First-principles data

Task: estimate the r²SCAN result for rhombohedral In2Sc2YN5 [R3m].
Answer: hole mass (harmonic mean over directions) 0.431 m_e

Task: estimate the PBEsol result for tetragonal In2CuCo2 [I4/mmm] (+1.2% uniaxial strain parallel to [100]).
Answer: lattice constant c 16.30 Å, density 9.347 g/cm³, mean distance to the nearest neighbour 2.608 Å, shortest distance from Co to its first shell of neighbours 2.430 Å, longest distance from Co to its first shell of neighbours 3.019 Å and mean transverse strain -0.562 %

Q: What does PET-OMat-S (machine-learned potential) give for Gd2Ni8GaGe [Immm]?
A: The shear modulus (Hill average) is 60.50 GPa, the Young's modulus (Hill average) is 157.8 GPa, the Poisson's ratio (Hill average) is 0.304, the longitudinal speed of sound in a polycrystal is 4.885 km/s, the transverse speed of sound in a polycrystal is 2.591 km/s and the elastic Debye temperature is 355.8 K.

Task: estimate the PBEsol result for monoclinic Ga3Ir2Mg2 [C2/m] ((001) biaxial strain, ε = +2.4%).
Answer: volume 17.1 Å³ per atom

Task: estimate the rev-vdW-DF2 result for orthorhombic ZrNAt [Pmmn].
Answer: bulk modulus 39 GPa

Measurements on unstrained CuCNS (beta, hexagonal (rhombohedral), R3m) find a band gap of 3.6 eV (powder, UV-visible absorption).
Task: estimate the HSE06 result for 3R beta-CuCNS (+1.6% strain along the [11-20] axis, no transverse cell relaxation).
Answer: theoretical band gap 3.52 eV

Task: estimate the r²SCAN result for monoclinic Fe2Sr2NaN3 [C2/c] (-1.5% uniaxial strain parallel to [100]) (remark: doubtful).
Answer: hole mass (harmonic mean over directions) 1.220 m_e

Measurements on unstrained WCa3O6 (P21/c) find a volume of 12.91 Å³/atom (diffraction).
Q: What does SevenNet-0 (machine-learned potential) give for monoclinic WCa3O6 [P21/c] ((100) biaxial strain, ε = +0.5%)?
A: The volume is 13.4 Å³ per atom.